Calculated properties

Task: estimate the r²SCAN result for SrAuSn2 in Cmcm (-1% uniaxial strain along [100]).
Answer: N(E) within ~0.2 eV of EF 0.317 states/eV per atom, strain energy per atom 0.436 meV atom⁻¹ and uniaxial stress (+ tensile, − compressive) -0.419 GPa

Task: estimate the HSE06+D3(BJ) result for C5H3I2N in Fmm2.
Answer: volume per atom 16 A^3/atom
Measurements on C5H3I2N (Fmm2) find a volume of 16.30 Å³/atom (148 K, diffraction).

Task: estimate the SOGGA result for Cu2GeO3 in Imm2.
Answer: N(E) within ~0.2 eV of EF 0.145 states/eV per atom

Task: estimate the PBEsol result for La2Au4Zn2AlGa in C222 (+1.8% shear strain between [100] and [010]) (remark: doubtful: the k-mesh, or the interpolation on it, may be too coarse).
Answer: N(E) within ~0.2 eV of EF 0.632 states/eV per atom

Q: What does PBEsol give for Fe3GaTl2 in P4/mmm?
A: The heat of formation is 0.4 eV atom⁻¹.

Q: What does HSE06 give for V7AlN2 in Fm-3m?
A: The volume per atom is 12 A^3/atom.

Task: estimate the HSE06 result for RbCuMnTe2 in I-4m2 (+2.4% uniaxial strain along [001]).
Answer: volume per atom 30 A^3/atom

Task: estimate the r²SCAN result for TaVCo2 in P21/m.
Answer: V-site bond length averaged over the 7 nearest neighbours 2.440 Å

Task: estimate the PET-OMAD-S (machine-learned potential) result for monoclinic barium bismuthate in C2/m (+1.5% biaxial strain in the (001) plane).
Answer: strain energy per atom 3.497 meV atom⁻¹ and average in-plane stress (σxx + σyy)/2 (tensile > 0) 2.273 GPa

Q: What does MACE-MPA-0 (machine-learned potential) give for Au3Mg in I4/mmm?
A: The volume per atom is 18 A^3/atom.
In the lab, Au3Mg (Cmcm) shows a volume of 16.92 Å³/atom (diffraction).

Q: What does PBEsol give for CuGaSi2O6 in R3 (+2% biaxial strain in the (0001) plane) (remark: doubtful: the gap is so narrow that the bands may be inverted)?
A: The direction-averaged hole mass mh (harmonic mean) is 3.840 mₑ.

Task: estimate the PBEsol result for YCdAsO in P4/nmm.
Answer: lowest ω_opt(Γ) (< 0 if imaginary) 45.98 cm^-1